Computed values

| Compound | Symmetry | Case | Method | Remark | Result | observed |
|---|---|---|---|---|---|---|
| magnetite (Fe3O4) | Fd-3m | - | PBE+D3 | D3 may have made this false; the same as without the splitting, since it is a metal in PBE+D3 | ω_max(Γ) with LO-TO splitting 616 cm⁻¹ | - |
| pyrite-type OsS2 | - | - | GGA-PBEsol | - | a 5.603 Å | a = 5.607 Å (pyrite) |
| rock-salt NaF | - | - | rVV10 | - | K0 52 GPa | bulk modulus = 46.48 GPa (NaCl structure, ultrasonic) |
| Ga4SnS7 | Pc | - | PBE0 | - | atomic volume 24 Å³/atom | volume = 22.91 Å³/atom (293 K, diffraction) |
| zinc-blende InSb | - | - | GGA-PBEsol | - | atomic volume 35 Å³/atom | volume = 34.12 Å³/atom (diffraction) |
| As1 Cs3 | P63cm | - | r2SCAN+rVV10 | - | theoretical lowest direct bandgap 0.40 eV | - |
| CsSnI3 | Pnma | - | r²SCAN | it relaxed far from the starting structure | atomic volume 47 Å³/atom | volume = 43.59 Å³/atom (300 K, diffraction) |
| Ga1 Gd4 S9 Sb1 | Aea2 | - | LDA | - | formation energy per atom -1.7 eV/atom | - |
| orpiment (As2S3) | P21/c | - | PBE0 | - | atomic volume 29 Å³/atom | volume = 23.38 Å³/atom (diffraction) |
| K4Si23 clathrate | - | - | PBE+D3 | - | longitudinal sound velocity 7.84 km s⁻¹; transverse acoustic velocity 4.71 km s⁻¹; Debye temperature (ΘD) 573 K | Debye temperature = 577 K (type-I clathrate) |
| Ho-211 (BaHo2CuO5) | - | - | HSE | of the electrons alone, at long wavelengths | refractive index n 2.05; optical anisotropy Δn 0.0556 | - |
| B2S3-I | - | - | rVV10 | - | atomic volume 20 Å³/atom | volume = 20.04 Å³/atom (diffraction) |
| cyanospinel K2Cd(CN)4 | - | - | r²SCAN | - | atomic volume 24 Å³/atom | volume = 24.06 Å³/atom (diffraction) |
| Pd3Si | Pnma | - | r2SCAN0 | - | a 5.814 Å; cell length b 7.516 Å; c 5.228 Å | a = 5.735, b = 7.555, c = 5.26 Å (diffraction, on the paper's own axes) |
| Bi1 Ge1 Rb1 S4 | P21/c | on the r2SCAN+rVV10 structure | CAM-B3LYP | - | theoretical Eg 5.1 eV | Bi1 Ge1 Rb1 S4 (monoclinic): band gap = 2.23 eV |
| marcasite FeTe2 | Pnnm | on the r2SCAN structure | r2SCAN with independent particles and HSE06's gap, where absorption reaches 1 per μm | by direct transitions alone, 0.65 eV above the indirect gap | theoretical optical band gap energy 1.74 eV | band gap = 0.92 eV (marcasite, polycrystal, thermal gap, from data above 600 K) |
| I5 Nb1 | P-1 | - | r2SCAN0 | - | atomic volume 42 Å³/atom | volume = 37.95 Å³/atom (diffraction) |
| 3R-AgGaO2 | - | - | vdW-DF2 | - | K0 118 GPa | bulk modulus = 169 GPa (3-layer polytype, powder, synchrotron XRD to 9.7 GPa) |
| Cl3 Er1 | C2/m | - | revPBE | it relaxed far from the starting structure | formation energy per atom -2.3 eV/atom | formation enthalpy = -231.8 kcal/mol (298 K, solution calorimetry) |
| Ca1 O11 Ta4 | P6322 | - | PBE0 | of the electrons alone, at long wavelengths | refractive index n 2.08; optical anisotropy Δn 0.0533 | - |
| garnet-type Co3Al2Si3O12 | - | - | B3LYP | - | a 11.542 Å | a = 11.459 Å (diffraction) |
| Ce7 Ni3 | P63mc | - | r2SCAN+rVV10 | it relaxed far from the starting structure | a 9.372 Å; c 5.924 Å | - |
| As2 Mn2 Sr1 | P-3m1 | - | optB88-vdW | - | Mn spin magnetic moment ms 3.53 μ_B | ordered moment = 3.6 μB (trigonal CaAl2Si2-type, for Mn, neutron diffraction) |
| D024 ZrPd3 | - | - | BEEF-vdW, with its ensemble's spread | - | formation energy per atom -0.8 eV/atom | formation enthalpy = -337.6 kJ/mol (powder, direct synthesis calorimetry) |